Crystal & Space group & Case & Theory & Volume per atom [Å³/atom] & experiment \\
\hline
KZnSb & F-43m & - & DFT-LDA & 25.9 & KZnSb (P63/mmc): volume 31.24 Å³/atom (diffraction) \\
LiCu3TiSe4 & P-43m & - & r²SCAN & 20.7 & - \\
Mo3SnS7Te & P3m1 & - & r2SCAN+rVV10 & 20.0 & - \\
Sr2Se3 & I41md & at 3 GPa & BLYP & 28.4 & - \\
CaMgS2 & R-3m & - & PET-OMat-S (machine-learned potential) & 20.5 & - \\
ordered In0.5Al0.5N & P3m1 & under 4 GPa pressure & GGA-PBEsol & 12.6 & - \\
CaLiBi & I4/mmm & - & OFR2 & 26.8 & - \\
Nb2WO8 & Cm & - & r²SCAN & 14.0 & - \\
Co3IrGeSi3 & R3 & - & rev-vdW-DF2 & 11.9 & - \\
ScGaAlN3 & I4mm & under 2.5 GPa pressure & r²SCAN & 9.7 & - \\
Rb3K3Te2SSe3 & R3 & - & SOGGA11 & 50.1 & - \\
Ga2Se2S & Cm & (100) plane strained biaxially by -4.5% & HSE06+D3(BJ) & 20.0 & - \\
Pt2Pb3Se2Te3 & R3m & - & SevenNet-l3i5 (machine-learned potential) & 27.0 & - \\
V2SiO5 & I41/amd & - & r²SCAN & 11.2 & - \\
Fr2K2OBrCl & I4mm & - & GGA-PBEsol & 34.6 & - \\
In2Sn2IBr5 & Cm & - & r²SCAN & 37.4 & - \\
InGa2Al3As4Sb2 & Cm & [100] axis strained uniaxially by +1.5% & GGA-PBEsol & 25.7 & - \\
InAl4P3As2 & R3m & at 1.5 GPa & DFT-LDA & 21.5 & - \\
TiPtSi & P63mc & - & DFT-LDA & 14.7 & - \\
TiTaWAl & P4mm & - & HSE12s+SOC & 16.3 & - \\
ordered Ge0.625Si0.375 & Pm & (001) plane strained biaxially by +3.6% & r²SCAN & 23.0 & - \\
InAl3P2Sb2 & Cm & -2% biaxial strain in the (001) plane & r²SCAN & 25.2 & - \\
In3GaAsSb3 & Pm & - & GGA-PBEsol & 31.5 & - \\
ordered CdS0.5Te0.5 & P3m1 & - & AM05 & 29.8 & - \\